Computed values

tetragonal intermetallic SrBeTiPb2 (P4/nmm), +0.75% biaxial strain in the (001) plane by MS2 → spin polarization ratio near the Fermi energy 16.78 %
orthorhombic Mn2AlC2 (manganese aluminum carbide) (Cmmm), on the lattice of Mn2AlB2 by PBE (remark: doubtful) → spin polarization ratio near the Fermi energy 15.49 %
CoFe (Fd-3m) by WC → spin polarization ratio near the Fermi energy -21.28 %, maximum local spin moment 2.252 μ_B [experiment: CoFe (Pm-3m): ordered moment = 2.9 μB (for Fe, ordered alloy, neutron diffraction and magnetometer)]
Zr2VSe6, sheet by LDA → spin polarization ratio near the Fermi energy 71.42 %, maximum local spin moment 0.989 μ_B
monoclinic ZrV2N3 (zirconium vanadium nitride) (C2/m) by PBE (remark: doubtful) → spin polarization ratio near the Fermi energy 3.75 %
tetragonal Ba2O6SbV (P4/mmm), spins ferromagnetic by LDA+U → spin polarization ratio near the Fermi energy 70.25 %, maximum local spin moment 1.603 μ_B
anti-ThCr2Si2-type BiEr2O2 (I4/mmm), at 12 GPa by PBEsol → spin polarization ratio near the Fermi energy -95.28 %, maximum local spin moment 2.717 μ_B
PtMn3 (Pm-3m), on the lattice of PtNi3 by PBEsol → spin polarization ratio near the Fermi energy 15.91 %, maximum local spin moment 0.558 μ_B [experiment: PtMn3 (Pm-3m): ordered moment = 3 μB (for Mn, give or take 0.3, at 77 K, by neutron diffraction, on a powder)]
trigonal intermetallic Co2CuAg (P3m1) by PBE (remark: doubtful) → spin polarization ratio near the Fermi energy -48.62 %
rhombohedral Hf2ZrV2Se10 (hafnium zirconium vanadium selenide) (R3m) by PBE → spin polarization ratio near the Fermi energy 41.88 %, maximum local spin moment 2.023 μ_B
orthorhombic Lu2FeCoC2 (lutetium iron cobalt carbide) (Pmmm), +1.2% biaxial strain in the (100) plane by PBEsol → spin polarization ratio near the Fermi energy -26.85 %, maximum local spin moment 1.164 μ_B, strain energy per atom 4.592 meV per atom, direction-averaged in-plane stress σip (positive for tension) 4.244 GPa
trigonal S3SeSnV (P3m1), +2.4% shear strain between [11-20] and [1-100] by PBE+D3(BJ) → spin polarization ratio near the Fermi energy 87.97 %, maximum local spin moment 1.151 μ_B, strain energy per atom 1.667 meV per atom, shear stress 1.049 GPa
hexagonal MoN2O2Y2 (P-6m2) by PBEsol (remark: doubtful) → spin polarization ratio near the Fermi energy -9.26 %
orthorhombic MnFeNiO4 (manganese iron nickel oxide) (Imma), at 2.5 GPa by PBEsol (remark: doubtful: the average over energy may be far from the value at the Fermi level itself, and can even change the other way) → spin polarization ratio near the Fermi energy 66.22 %
cubic CrTe2 (chromium telluride) (Pa-3) by PBEsol (remark: doubtful: differences from other cells or methods may come from unequal k-meshes, smearings or other settings) → spin polarization ratio near the Fermi energy 2.60 %
orthorhombic BaCoOS (Cmcm), +0.75% uniaxial strain along [010] by PBEsol (remark: doubtful) → spin polarization ratio near the Fermi energy -47.35 %
WTiS3Te (P3m1) by r2SCAN+rVV10 (remark: doubtful) → spin polarization ratio near the Fermi energy 60.18 %
cubic LaVO3 (lanthanum vanadium oxide) (Pm-3m), on the lattice of NdVO3 by PBEsol (remark: doubtful) → spin polarization ratio near the Fermi energy 20.16 %, maximum local spin moment 0.448 μ_B [experiment: unstrained LaVO3 (phase not stated): ordered moment = 1.3 μB (for V, C-type antiferromagnetic phase, approximate)]